Computed values

cubic tetranickel nitride, +2.4% biaxial strain in the (001) plane, other dimensions held; WC; density of states within about 0.2 eV of the Fermi energy: 1.733 states/eV per atom; spin polarization near EF: -50.77 %; largest on-site spin moment: 0.683 Bohr magnetons; strain energy: 19.39 meV/atom; mean in-plane stress σ∥ (positive = tensile): 11.10 GPa
Al1 Co2 Hf1 (space group I4/mmm); mBEEF; density of states within about 0.4 eV of the Fermi energy: 0.364 states/eV per atom; spin polarization near EF: 70.36 %; largest on-site spin moment: 0.787 Bohr magnetons
Al1 As1 S1 Zn1 (space group R3m); PET-OMAD-S (machine-learned potential); C44: 30.83 GPa; νH: 0.287; isotropic aggregate VP: 5.442 km s⁻¹; polycrystalline transverse sound velocity: 2.973 km s⁻¹; Debye temperature derived from elastic moduli: 357.4 K
C1 Mo1 Zr2 (space group P-6m2); DFT-r2SCAN; atomic volume: 17 A^3/atom
MgYNO (space group P4/mmm); DFT (LDA); lowest q = 0 optical phonon frequency ν_opt (minus sign if imaginary): 77.86 cm⁻¹
Al4 In1 P4 Sb1 (space group I-4); DFT-PBEsol; atomic volume: 23 A^3/atom
Mn3 Pb1 (space group P4mm); WC; magnetic moment: 0.0 μB/atom
Cd2 Hg1 Te4 Zn1 (space group P3m1), +2.25% shear strain between [0001] and [11-20]; HISS; calculated VBM–CBM gap: 1.3 eV
Ge1 Mg2 O8 Sn1 Zn2 (space group C2/m); DFT-r2SCAN (remark: without LO-TO splitting); top zone-centre optical mode: 686 cm⁻¹
HfAuAl (space group F-43m); DFT (LDA); calculated min. direct gap: 0.661 eV
Ba5 S2 Se4 Sr1 (space group C2/m); BEEF-vdW; atomic volume: 35 A^3/atom
As2 Cd2 Ra1 (space group P-3m1); DFT-HSE06; calculated VBM–CBM gap: 0.6 eV
Hf1 Ir2 Si2 (space group I4/mmm); DFT-HSE06 (remark: without LO-TO splitting); top zone-centre optical mode: 593 cm⁻¹
Ga3 P1 Sb2 (space group P3m1); OFR2; formation enthalpy: -0.2 eV/atom
Rh2 Sc1 Zr1 (space group Fm-3m); AM05; formation enthalpy: -0.8 eV/atom
Al3 Au1 Si2 Zr3 (space group P-62m); PET-OMat-S (machine-learned potential); atomic volume: 18 A^3/atom
Zn4GaSn (space group Pmmm); DFT-PBEsol; bulk modulus B0: 70 GPa
Ag2 Al1 Sr1 (space group R3m); MACE-MPA-0 (machine-learned potential); lowest q = 0 optical phonon frequency ν_opt (minus sign if imaginary): 64.05 cm⁻¹
Ag3 Li1 O2 (space group Amm2); r2SCAN+D3(BJ)-ATM (remark: doubtful: the cell and its end members may not have kept one structure); mixing energy relative to Li2O and Ag2O in the P42/mnm structure: -30.72 meV/atom
Co1 La2 Ni1 Se6 (space group R-3); DFT-PBEsol; formation enthalpy: -1.1 eV/atom
BaCu2 (space group P6/mmm), on the lattice of BaAu2; MACE-MPA-0 (machine-learned potential); lowest q = 0 optical phonon frequency ν_opt (minus sign if imaginary): 58.58 cm⁻¹
Pt1 Zr2 (space group Immm); EAM (force field); atomic volume: 21 A^3/atom
CuAl2-type Ta2Ni (space group I4/mcm); BEEF-vdW; atomic volume: 16 A^3/atom [experiment: volume = 15.69 Å³/atom (diffraction)]
Rh1 Ti3 (space group Cmcm); optPBE-vdW; calculated VBM–CBM gap: 0.0 eV